Simulation summary

Calculations on TmZn (Pm-3m) with BLYP yield a rigidity modulus μ of the isotropic aggregate of 28.7 GPa, an E (polycrystalline average) of 74.1 GPa, a ν_iso of 0.292, a stiffness matrix element C11 of 86.0 GPa, a stiffness matrix element C12 of 46.2 GPa and a stiffness matrix element C13 of 46.2 GPa. As measured, it has a shear modulus of 38.1 GPa (single crystal, 300 K, Hill average of measured single-crystal elastic constants), a Young's modulus of 97 GPa (single crystal, 300 K, Hill average of measured single-crystal elastic constants), a Poisson's ratio of 0.27 (single crystal, 300 K, Hill average of measured single-crystal elastic constants), a C11 of 103 GPa (300 K) and a C12 of 55.2 GPa (at 300 K).
With rev-vdW-DF2, we obtain for Ru2SiV (Fm-3m, cubic) a lattice parameter a of 5.908 Å.